DFT results

1. YAg₇Al₅ [#44]: r2SCAN average volume per atom 17.4 Å³/atom
2. MgFe₂NiC [#123]: r2SCAN average volume per atom 11.5 Å³/atom
3. Pr₆Ti₂O₆S₇ [#11]: r2SCAN average volume per atom 18.7 Å³/atom; vs experiment: volume 18.28 Å³/atom (153 K, diffraction)
4. Cs₃Tl₂Br₉ [#164]: r²SCAN+rVV10 average volume per atom 35.1 Å³/atom
5. ScFe₂CoC [#123]: r2SCAN average volume per atom 11.8 Å³/atom
6. CuMg₆ZnO₈ [#123]: r²SCAN+U average volume per atom 9.4 Å³/atom
7. FeSnCl₄ [#14]: r²SCAN+U+rVV10 average volume per atom 25.1 Å³/atom
8. RbAgZnCl₄ [#11]: r²SCAN+rVV10 average volume per atom 25.8 Å³/atom